DFT results

PBEsol run on intermetallic WNb6 (Fmmm, No. 69), under uniaxial strain of -1.2% in the [100] direction finished: calculated band gap = 0.00 eV
PBEsol run on MoS4Te4W3 (Pm, No. 6), under uniaxial strain of +2% in the [010] direction finished: calculated band gap = 0.00 eV
r2SCAN+D3(BJ) run on bismuth aluminum selenide BiAlSe3 (R3c, No. 161) finished: calculated band gap = 1.24 eV
PBEsol run on PtPdSi2 (Pmn21), +1% uniaxial strain along [100] finished: calculated band gap = 0.00 eV
PBE run on aluminum yttrium oxide AlYO3 (P3m1, No. 156), biaxially strained by +2% in the (0001) plane finished: calculated band gap = 2.49 eV
PBEsol run on Sn9Si7 (Cm) finished: calculated band gap = 0.00 eV
PBE0 run on ordered AlSb0.25As0.75 (P-43m, No. 215), biaxially strained by +2.25% in the (001) plane finished: calculated band gap = 1.94 eV
PBE run on indium chromium oxide InCrO3 (Pna21, No. 33), +2.4% (100) biaxial strain, out-of-plane dimension fixed finished: calculated band gap = 0.55 eV
GW (G0W0@PBE) run on Li2GeTeO6 (R3) finished: calculated band gap = 3.41 eV; vs measured: band gap 4.65 eV (powder, diffuse reflectance)
PBE run on lead zirconium titanium oxide Pb3ZrTi2O9 (Cmm2, No. 35), sheared by +2.25% between the [010] and [100] axes finished: calculated band gap = 2.23 eV
GW (G0W0@LDA) run on ordered Zr0.5Ti0.5O2 (P-4m2, No. 115) finished: calculated band gap = 3.91 eV; vs measured: Zr0.5Ti0.5O2 (alloy, Pbcn): band gap 3.65 eV (diffuse reflectance at room temperature)
HSE06@PBE run on Al3AsP2 (Pmm2, No. 25) finished: calculated band gap = 1.99 eV